[r²SCAN+rVV10] Sc3InSe6 [C2/m]: volume = 25.9 Å³/atom
[DFT (r2SCAN)] Ru₄C [P3̄m1]: volume = 11.9 Å³/atom
[DFT (r2SCAN)] Cr₆Ga₃CN₂ [P6₃22]: volume = 11.7 Å³/atom
[r²SCAN+rVV10] MnGaAlTe3Se [Pmn21]: volume = 29.4 Å³/atom
[DFT (r2SCAN)] CaIn₂TiO₆ [R3]: volume = 12.4 Å³/atom
[DFT (r2SCAN)] Al₂WN₄ [R3̄]: volume = 13.0 Å³/atom
[r²SCAN+U] Zn₄TiO₅ [P6₃/mmc]: volume = 12.1 Å³/atom
[DFT (r2SCAN)] ScAgSn [F4̄3m], NM calculation: volume = 22.7 Å³/atom [expt.: ScAgSn (P-62m): volume = 20.94 Å³/atom (293 K, diffraction)]
[r²SCAN+U] LiMgZnCoMn₂O₈ [P2₁2₁2₁]: volume = 9.8 Å³/atom
[r²SCAN+rVV10] Li₂₄Zr₆O₁₉(O₂)₅ [P1]: volume = 9.4 Å³/atom
[DFT (r2SCAN)] MgSc₃GeN₅ [Cmc2₁]: volume = 11.4 Å³/atom
[DFT (r2SCAN)] α-AlF₃ [R3̄c]: volume = 10.8 Å³/atom [expt.: volume = 10.92 Å³/atom (diffraction)]